DFT results

Cu2SiO3(100) surface in No. 36 / r²SCAN (remark: may be polar) / surface formation energy: 2.6 J m-2
Y5GaSiS3 in No. 8 / r²SCAN / E_f: -1.7 eV per atom
Sr6Zn2As2Se5 in No. 166, point defect V_Se^{0} / r2SCAN+rVV10 / net moment change per monovacancy (ΔM_vac): 0.25 μB
MgPdTeO6 in No. 30 / DD-RSH-CAM with spin-orbit coupling / computed lowest direct band-to-band transition energy minus band gap in DD-RSH-CAM: 0.02 eV
orthorhombic MgSiN2 / r²SCAN / elastic shear modulus: 114 GPa / Young's modulus E: 284 GPa [lab value: shear modulus = 113 GPa (powder), Young's modulus = 281 GPa (ceramic)]
Sc4Ge2C in No. 139 / PBEsol / bulk modulus B: 97 GPa
MgZr3C2N2 in No. 123 / r²SCAN / volumetric mass density: 5.93 g/cm3 / atomisation energy per atom: 6.66 eV per atom / DOS at E_F: 0.088 per eV per atom
MgZn2-type YRu2 / r²SCAN / square root of the Fermi-surface average of v_F²: 3.19 10⁵ m/s / unscreened plasma frequency along a: 3.71 eV / plasma frequency ω_p along b: 3.71 eV / Drude plasma frequency for E ∥ c: 4.36 eV